Computed values

Ag<sub>2</sub>GeS<sub>3</sub> (space group No. 36)
functional: DFT (PBE)
calculated minimum direct band gap: 0.541 eV
experiment: smallest direct gap 2.13 eV (powder, UV-vis diffuse reflectance)

WSSe, neutral tungsten on the sulfur site (W<sub>S</sub>) in a sheet, 36-atom cell
functional: hybrid DFT (HSE06)
calculated energy gap between occupied and unoccupied states: 1.145 eV
net spin magnetic moment per cell: 2 μB
maximum local spin moment: 1.482 μB

NbW<sub>3</sub>Se<sub>8</sub> (space group No. 25)
functional: r2SCAN+rVV10
lattice parameter a: 3.346 Å
unit cell dimension b: 13.03 Å
unit cell dimension c: 5.795 Å

ordered Ta<sub>0.5</sub>Nb<sub>0.5</sub>P (space group No. 8), neutral phosphorus vacancy (V<sub>P</sub>) (site 6 of 6), 36-atom cell, from the pure elements
functional: DFT (r2SCAN)
defect formation enthalpy ΔH<sub>f</sub>: 4.41 eV